formula	symmetry	system	functional	result	experimental value
MoRh2O6	P42/mnm, No. 136	-	DFT (r2SCAN)	average volume per atom 10.7 Å³/atom	volume = 10.68 Å³/atom (diffraction)
CaIn7N2	P-3m1	-	r²SCAN+rVV10	formation enthalpy -0.27 eV/atom	-
BiAg2Tl3Te4	C2/m, No. 12	-	r²SCAN+rVV10	magnetic moment per atom 0.00 μB/atom	-
Mo2O6·H2O	P-1, No. 2	-	r²SCAN+rVV10	average volume per atom 10.9 Å³/atom	-
Co3YB2	P6/mmm, No. 191	-	DFT (r2SCAN)	planar-surface αs 44 %; Q_LSP (−ε′/ε″) at 633 nm 0.05; R(633 nm) 55 %; ΔR between polarizations at 633 nm 3 points; plasma frequency anisotropy ωp,mid/ωp,max along the principal axes 0.48	-
Ti5MgAs2O16	Cmmm, No. 65	-	DFT (r2SCAN)	average volume per atom 10.1 Å³/atom	-
antiperovskite SnCo3N	-	-	DFT (r2SCAN)	formation enthalpy 0.11 eV/atom	-
Cu2Rb2GeS4	C222, No. 21	-	the Wannier-Mott model (on r²SCAN's masses and permittivity)	exciton binding energy in the hydrogenic Wannier model 0.118 eV; Wannier exciton Bohr radius aX 11.0 Å	-
sulphur dioxide	Aea2, No. 41	gap: G0W0	the Bethe-Salpeter equation (on r²SCAN's bands)	BSE-calculated electron–hole binding energy of the lowest-lying spin-singlet exciton 3.408 eV; energy of the first bright exciton relative to the lowest singlet exciton 0.000 meV; energy difference ΔE between the first non-dark singlet state and the lowest singlet state 0.000 meV; ΔEST 1164.5 meV	-
Rb2OTe	P31m, No. 157	-	an optimally tuned hybrid (PBE-based)	tuned amount of Fock exchange in the short range 46.1 %; Wannier spread Ω of the orbital used for tuning 3.35 Å²	-
Zn4NaAsTe3	P63mc, No. 186	-	DFT (r2SCAN)	average volume per atom 25.6 Å³/atom	-
In3AsTeSe2	Pmm2, No. 25	-	DFT-PBE	theoretical density 5.11 g/cm3; E_compound − E_competing phases 24 meV per atom; crystal binding energy relative to isolated atoms 2.89 eV/atom; electronic DOS g(EF) 0.08 per eV per atom	-
PtTl2SiSe4	I4/mcm, No. 140	-	r²SCAN+rVV10	DOS effective mass of electrons mde 1.212 m₀; lightest principal electron mass 0.189 m₀; effective electron mass mn* in the direction of largest mass 0.973 m₀; CB to CB+1 separation ΔE at the CBM k-point 0.62 eV; hole density-of-states effective mass 0.488 m₀; hole effective mass in the lightest direction 0.358 m₀	-
Au2LaK2Se2	R-3m, No. 166	-	DFT (r2SCAN)	electronic DOS g(EF) 0.07 per eV per atom	-
Na2CO3	Pmmn	-	DFT (r2SCAN)	high-frequency relative permittivity 2.08; lowest optical phonon frequency 9 1/cm; max. Gamma-point phonon frequency (incl. LO/TO splitting) 1596 1/cm	-
NiLiSb2	P-3m1, No. 164	-	DFT (r2SCAN)	average volume per atom 20.1 Å³/atom	-
Li3BiZn2O6	C2/m	-	DFT (r2SCAN)	computed VBM–CBM gap 1.97 eV	-
IrSrB	P-6m2, No. 187	-	DFT (r2SCAN)	computed VBM–CBM gap 0.00 eV	-
Tl2TeO3	Pmn21	-	DD-r²SCANH with spin-orbit coupling	offset of the lowest direct gap above the band gap computed with DD-r²SCANH 0.03 eV	-
YPt3H	P63/mmc	-	DFT-PBEsol	magnetic moment per atom 0.00 μB/atom	-
MgNaSb	F-43m, No. 216	-	r²SCAN with spin-orbit coupling	r2SCAN spin splitting at the conduction band minimum 0.000 meV; VBM spin splitting (r2SCAN) 0.000 meV; r2SCAN valence-band split-off energy 0.603 eV; valley splitting at the valence band maximum (r2SCAN) 0.000 meV	-
TiCdCs2Se4	Fddd, No. 70	-	r²SCAN with independent particles and HSE06's gap	high-frequency dielectric constant ε∞ in the independent-particle approximation 4.38; Abbe number Vd 10.8; difference in optical absorption threshold between polarizations 0.10 eV; photovoltaic efficiency limit for an absorber thickness of 500 nm 2.2 %; absorption coefficient at 589 nm 0.00 per μm	-
PdTl2S2	Pbam, No. 55	-	DFT (r2SCAN)	magnetic moment per atom 0.00 μB/atom	-
Al5Ni3Mo4B4	Pmmm, No. 47	-	a learned potential, at 300 K with vibrations, on a structure that the potential relaxed and DFT didn't	mean atomic volume at T = 300 K from a machine-learned force field with lattice vibrations 11.59 Å³/atom	-